Calculated properties

L10 MnGa(1 0 1) (P4/mmm), 8.7-Å-thick slab by DFT (PBE) → surface energy γ 1.29 J/m^2
monoclinic ordered Ge0.5SiSn0.5C (Cm) by DFT (PBE) → V/N 15.5 Å3/atom
marcasite-type osmium diphosphide (Pnnm) by PET-OMAD-S (machine-learned potential) → V/N 14.6 Å3/atom; vs lab value: volume = 14.45 Å³/atom (120 K, diffraction)
hexagonal SrAlGe (P-6m2) by r2SCAN meta-GGA → a-axis length 4.297 angstrom, lattice parameter c 4.779 angstrom, volumetric mass density 4.069 g/cm^3, mean distance to the closest neighbouring atom 2.802 angstrom, shortest interatomic distance 2.481 angstrom; vs lab value: a = 4.294, c = 4.744 Å (X-ray diffraction)
CaAg (Cmcm), (001) surface, 18.3 Å film by r2SCAN meta-GGA → surface energy γ 0.73 J/m^2
monoclinic Hf2CoNi3Si4 (Cm) by PET-OMat-S (machine-learned potential) → bulk modulus B_0 176 GPa
theta-Al2Cu(1 0 1) (I4/mcm), 5.6-Å-thick slab by DFT (PBEsol) → mean distance to the closest neighbouring atom 2.467 angstrom, z_max − z_min of the slab's atomic positions 4.224 angstrom, shortest interatomic distance 2.414 angstrom
CoPtSi2 (P21), (001) surface, 4.7 Å film by DFT (PBEsol) → surface energy γ 1.03 J/m^2
tetragonal Th4O4SeS3 (I4mm) by r2SCAN meta-GGA → static dielectric constant 25.1
SnPt2S3Se3, neutral sulfur-site vacancy (V_S) (site 3 of 3) in a sheet, 27-site supercell by DFT (PBEsol) (remark: doubtful) → ionization potential 4.95 eV
hexagonal ZrCl3 (zirconium(III) chloride) (P63/mcm), tin on the zirconium site (Sn_Zr), 1 of 6 replaced by DFT-LDA (remark: doubtful: the average over energy may be far from the value at the Fermi level itself, and can even change the other way) → density of states within about 0.4 eV of the Fermi energy 0.118 states/eV per atom
orthorhombic HgZn2S2Se(1 0 0) (Imm2), 7.9-Å-thick slab by PBE+D4 (remark: doubtful: it includes the strain energy of another functional's geometry) → surface energy γ 0.48 J/m^2
trigonal Ag3Au (P-3m1) by DFT (PBEsol) → density of states within about 0.4 eV of the Fermi energy 0.265 states/eV per atom, highest zone-center phonon frequency of the computed cell 190.5 cm^-1, mixing energy relative to Au and Ag in the P63/mmc structure -20.56 meV/atom
L12 Cu3Au (Pm-3m), (111) surface, 6.4 Å film by optB86b-vdW (remark: doubtful: the k-mesh, or the interpolation on it, may be too coarse) → density of states within about 0.2 eV of the Fermi energy 0.488 states/eV per atom
monoclinic TaW3Ge4Si4 (Cm) by r2SCAN meta-GGA → volumetric mass density 10.85 g/cm^3, mean distance to the closest neighbouring atom 2.634 angstrom, a-axis length 8.705 angstrom, cell length b 3.273 angstrom, lattice parameter c 12.75 angstrom, β (conventional cell) 107.1 degrees
trigonal ordered W0.5Mo0.5SSe (P3m1), phosphorus on the sulfur site (P_S) (next to 3 Mo), -1.5% biaxial strain in the (0001) plane, 1/8 doping by DFT (PBEsol) (remark: doubtful: it includes the strain energy of another functional's geometry) → substitution energy 1.67 eV
tetragonal zirconium oxide(1 0 0), 7.2-Å-thick slab by DFT (PBEsol) → ionization potential 6.07 eV
rhombohedral Zn2PI (R3m), two-dimensional structure, 1 ML by PBE+D3(BJ) (remark: doubtful) → ionization potential 3.94 eV
Ta4Nb2N3 (C2/m) by PET-OMAD-S (machine-learned potential) → ΔE_f -1.08 eV atom⁻¹
K2NaAlAs2 (Ibam) by PET-OMat-S (machine-learned potential) → bulk modulus B_0 21 GPa
hexagonal KNi2In9 (P6/mmm) by r2SCAN+rVV10 → computed electronic band gap 0.00 eV
tetragonal Si3CGe2 (I-4m2) by PET-OMAD-S (machine-learned potential) → V/N 16.9 Å3/atom
monoclinic ordered SnGeTe0.5S2.5 (P21) by rVV10 → ΔE_f -0.42 eV atom⁻¹
monoclinic YNbO4 (yttrium orthoniobate) (P2/c) by DFT (PBEsol) → ΔE_f -3.30 eV atom⁻¹
hexagonal NbSe2 (niobium(IV) selenide) (P63/mmc), two-dimensional structure, 1 ML by DFT-LDA (remark: doubtful: it includes the strain energy of another functional's geometry) → ΔE_f -0.82 eV atom⁻¹
Ni2In3, (0001) thin film, about 10 Å thick, with aluminum in place of the outermost indium by DFT-LDA → workfunction 4.53 eV
rhombohedral InGaZnO4 (indium gallium zinc oxide) (R3m), (11-20) surface plane, 8.4-Å-thick slab by HSE06+D3(BJ)-ATM → ionization potential 7.10 eV
gamma-copper monobromide(1 1 0) (F-43m), 6.1-Å-thick slab by DFT (PBE) → surface energy γ -0.05 J/m^2
tetragonal MgY2Ge2 (P4/mbm) by DFT (PBEsol) → ΔE_f -0.85 eV atom⁻¹
tetragonal Pb3Se2Te(1 1 0) (I4/mmm), 6.2-Å-thick slab by PBE0@PBE → conduction band minimum below the vacuum level 2.84 eV
tetragonal NaMnP (P4/nmm) by r2SCAN meta-GGA → density of states within about 0.4 eV of the Fermi energy 0.578 states/eV per atom, spin polarisation near the Fermi level -13.16 %, maximum local spin moment 2.336 Bohr magnetons; vs lab value: ordered moment = 3.65 μB (PbFCl type, for Mn, extrapolated to 0 K)
monoclinic indium(II) selenide by PBE+D3 → hole effective mass (harmonic mean over directions) 0.286 m_e; vs lab value: InSe (3-layer polytype, R3m): hole mass = 0.73 m_e (in the basal plane, photoluminescence of acceptor levels)